Simulation summary

formula  symmetry  system  theory  result  experiment
CdZn2Se3  P3m1  pressure: 4.5 GPa  HSE  a 4.027 Å; lattice parameter c 9.986 Å; calculated density 5.684 g/cm³; mean nearest-neighbour distance 2.443 Å; min. Se–1NN distance 2.408 Å; maximum distance from Se to its first-shell neighbors 2.583 Å  -
Zr5TiSn2  I4/mmm  -  r²SCAN  a 6.232 Å; lattice parameter c 8.902 Å; calculated density 7.123 g/cm³; mean nearest-neighbour distance 3.116 Å; min. Zr–1NN distance 3.116 Å; maximum distance from Zr to its first-shell neighbors 3.132 Å  -
Co2NiAl  P4/mmm  -3% uniaxial strain parallel to [110]  r²SCAN  a 3.379 Å; lattice parameter c 3.876 Å; calculated density 7.640 g/cm³; mean nearest-neighbour distance 2.352 Å; min. Al–1NN distance 2.352 Å; maximum distance from Al to its first-shell neighbors 2.571 Å  -
ε-Bi2O3  Pccn  +3% biaxial strain in the (100) plane  r²SCAN  a 4.941 Å; cell length b 13.07 Å; lattice parameter c 5.771 Å; calculated density 8.305 g/cm³; mean nearest-neighbour distance 2.114 Å; min. Bi–1NN distance 2.097 Å  Bi2O3 (Pccn): a = 4.955, b = 12.73, c = 5.585 Å (293 K, diffraction, on the paper's own axes); unstrained Bi2O3 (bismite, P21/c): density = 9200 kg/m³ (298 K)
copper gallium selenide (CuGaSe2)  Pm  pressure: 0.5 GPa  rVV10  a 4.029 Å; cell length b 3.989 Å; lattice parameter c 5.439 Å; calculated density 5.534 g/cm³; mean nearest-neighbour distance 2.489 Å; average of the 8 shortest interatomic distances from the Ga site 2.694 Å  CuGaSe2 (chalcopyrite, I-42d) at ambient pressure: density = 5.56 g/cm³
Ta2MoSe4Te2  P3m1  -3.6% uniaxial strain along [11-20]  rVV10  a 3.522 Å; lattice parameter c 20.78 Å; calculated density 7.848 g/cm³; mean nearest-neighbour distance 2.660 Å; min. Ta–1NN distance 2.618 Å; maximum distance from Ta to its first-shell neighbors 2.654 Å  -
InAsS3  Cmc21  -  r2SCAN+D3(BJ)  a 3.688 Å; cell length b 18.68 Å; lattice parameter c 6.309 Å; calculated density 4.370 g/cm³; mean nearest-neighbour distance 2.452 Å  -
NaTlCdS2  C2/m  -  r²SCAN  a 17.08 Å; cell length b 4.321 Å; lattice parameter c 7.979 Å; calculated density 5.142 g/cm³; mean nearest-neighbour distance 2.712 Å; cell angle beta (conventional cell) 117.6 deg  -
ordered Mg0.5Hg0.25Zn0.25Te  Pmm2  +0.8% biaxial strain parallel to (100)  r²SCAN  a 4.497 Å; cell length b 9.143 Å; lattice parameter c 6.446 Å; calculated density 5.169 g/cm³; mean nearest-neighbour distance 2.742 Å; min. Mg–1NN distance 2.793 Å  -
AcAgOSe  P4/nmm  -  r²SCAN  a 4.242 Å; lattice parameter c 9.508 Å; calculated density 8.343 g/cm³; mean nearest-neighbour distance 2.624 Å; min. Ag–1NN distance 2.772 Å; maximum distance from Ag to its first-shell neighbors 3.000 Å  -
α-germanium monotelluride  -  -  HSE  a 4.179 Å; lattice parameter c 10.94 Å; calculated density 6.028 g/cm³; mean nearest-neighbour distance 2.814 Å; min. Te–1NN distance 2.814 Å; maximum distance from Te to its first-shell neighbors 3.264 Å  a = 4.17, c = 10.71 Å (rhombohedral), density = 6.2 g/cm³ (rhombohedral, low-temperature, experimental density)
NbNiSn  F-43m  -  r²SCAN  a 5.974 Å; calculated density 8.423 g/cm³; mean nearest-neighbour distance 2.587 Å  -